DFT results

RbLaS2 (R-3m, No. 166), -1.2% biaxial strain in the (10-10) plane
functional: HSE06@PBE
calculated smallest direct gap: 3.761 eV

Al4AsPSb2 (Pm, No. 6), at 4.5 GPa
functional: GW (G0W0@PBE)
calculated smallest direct gap: 1.212 eV

calcite-type SrCO3 (R-3c, No. 167), -3% uniaxial strain along [1-100]
functional: HSE06@PBE
calculated smallest direct gap: 6.700 eV

BaBiO2Cl (Cmcm), +2% biaxial strain in the (001) plane
functional: LDA
calculated smallest direct gap: 3.283 eV
experimental value: unstrained BaBiO2Cl (Cmcm): band gap 3.71 eV (powder, UV-vis diffuse reflectance)

wurtzite InP (P63mc)
functional: GW (G0W0@PBE)
calculated smallest direct gap: 1.373 eV
experimental value: InP (P63mc): band gap 1.42 eV (nanostructure, 300 K, photoluminescence)

InAuS3 (C2/c, No. 15), +1.2% biaxial strain in the (100) plane
functional: HSE06@PBE
calculated smallest direct gap: 1.395 eV

ordered Hf0.25Ti0.75O2 (C222, No. 21)
functional: revPBE
calculated smallest direct gap: 2.384 eV

GeSiO4 (Cmmm), +2.4% uniaxial strain along [001], other dimensions held
functional: GW (G0W0@PBE)
calculated smallest direct gap: 5.001 eV

HfSnSe4 (P-3m1, No. 164), at 3 GPa
functional: rev-vdW-DF2
remark: doubtful: the gap is so narrow that the bands may be crossed or inverted
calculated smallest direct gap: 0.911 eV

ordered Hf0.2Zr0.8O2 (R-3m, No. 166)
functional: r²SCAN
calculated smallest direct gap: 4.241 eV

α-TiNBr (Pmmn, No. 59)
functional: HSEsol
calculated smallest direct gap: 1.480 eV

zinc-blende ZnO, -0.8% uniaxial strain along [111]
functional: GW (G0W0@PBE)
calculated smallest direct gap: 1.669 eV
experimental value: unstrained ZnO (zinc blende, F-43m): band gap 3.27 eV

CdZn5S3Se3 (Cm, No. 8), -1.5% biaxial strain in the (001) plane
functional: HSE06@PBE
calculated smallest direct gap: 2.514 eV

ordered Zn0.5Cd0.5Se (P3m1, No. 156)
functional: HSE
calculated smallest direct gap: 1.827 eV
experimental value: Zn0.5Cd0.5Se (alloy, F-43m): band gap 2.1 eV (experimental value quoted from Adachi's 2009 compilation)

hexagonal CdS
functional: LDA
calculated smallest direct gap: 1.013 eV
experimental value: band gap 2.42 eV

AgAlMo2O8 (P2, No. 3)
functional: HSE06@PBE
calculated smallest direct gap: 2.782 eV